DFT results

DFT-HSE06 gives CsO2F2 in #12 (remark: doubtful: it relaxed to a cell whose proportions differ from the given one's by over 8%) a heat of formation of -0.77 eV per atom.
mBEEF gives Mg2V4CN in #164 a heat of formation of -0.41 eV per atom.
BEEF-vdW predicts that SrCa3Rh in #221 has a heat of formation of -0.22 eV per atom.
DFT-PBEsol predicts that BaMnZnF6 in P312 has a heat of formation of -2.81 eV per atom.
DFT-PBEsol predicts that CaRuPb2O6 in R-3 has a heat of formation of -1.49 eV per atom.
DFT-HSE06 predicts that Hf2Zr2TiCrN6 in #5 (remark: not the ground state) has a heat of formation of -1.59 eV per atom.
PET-OMat-S (machine-learned potential) gives Mg4TeSe3 in P63mc a heat of formation of -1.15 eV per atom.
DFT-PBEsol gives ordered Mg0.5Cd0.5S0.5Se0.5 in #186 a heat of formation of -0.96 eV per atom.
PET-MAD-S 1.6 (machine-learned potential) gives Sc2ZrZn in #123 a heat of formation of -0.21 eV per atom.
PET-MAD-S 1.6 (machine-learned potential) gives MgCd4S2Te3 in R3m a heat of formation of -0.75 eV per atom.
LAK predicts that Rb2TeCl4I2 in #87 (remark: doubtful: it includes the strain energy of another functional's geometry) has a heat of formation of -1.37 eV per atom.
DFT-r2SCAN predicts that Ti3RuRh2 in P4/mmm has a heat of formation of -0.80 eV per atom.
MS0 predicts that boron phosphate in #216 has a heat of formation of -2.36 eV per atom.
rSCAN predicts that V6PdSb in #200 has a heat of formation of -0.15 eV per atom.
r2SCAN+SOC predicts that CsRbThPbS4 in #10 has a heat of formation of -1.63 eV per atom.
DFT-HSE06 gives Y2Zr2Ag in #139 a heat of formation of -0.03 eV per atom.
DFT-r2SCAN predicts that K2MgSnSe4 in #82 has a heat of formation of -1.15 eV per atom.
DFT (LDA) gives Cs2GeCl4Br2 in #139 a heat of formation of -1.62 eV per atom.
SCAN+rVV10 predicts that Th4N4Cl3F in #8 (remark: doubtful: it includes the strain energy of another functional's geometry) has a heat of formation of -2.58 eV per atom.
DFT-HSE06 gives ordered LaPtSb0.75As0.25 in #44 a heat of formation of -1.44 eV per atom.
DFT-r2SCAN gives Sr2SeF2 in I4/mmm a heat of formation of -3.45 eV per atom.
DFT (LDA) gives rock-salt ZrC in Fm-3m a heat of formation of -0.96 eV per atom. When ZrC (Fm-3m) is measured, the formation enthalpy is -207.1 kJ/mol, or -1.073 eV/atom (298 K).
DFT-PBEsol gives potassium hexafluorotantalate in #148 a heat of formation of -3.28 eV per atom.
rMS-RPBEl predicts that Cu2Sn in #227 has a heat of formation of 0.01 eV per atom.
mBEEF predicts that ordered BaTe1.5S0.5 in #1 has a heat of formation of -1.46 eV per atom.
rMS-RPBEl predicts that Sc2N in P-3m1 has a heat of formation of -1.15 eV per atom.
PET-MAD-S 1.6 (machine-learned potential) predicts that LuCuSe2 in #166 has a heat of formation of -1.21 eV per atom.
DFT-HSE06 predicts that SrMnCuP2 in #119 (remark: not the ground state; doubtful) has a heat of formation of -0.74 eV per atom.
DFT (LDA) gives ordered InP0.25As0.25Sb0.5 in #160 a heat of formation of -0.12 eV per atom.
rMS-RPBEl predicts that Mg2SeTe in P3m1 has a heat of formation of -1.07 eV per atom.
DFT-HSE06 gives Y2HfC3 in I4/mmm a heat of formation of -0.25 eV per atom.
optB88-vdW gives Pb2BiNbO6 in #123 (remark: doubtful: it includes the strain energy of another functional's geometry) a heat of formation of -1.67 eV per atom.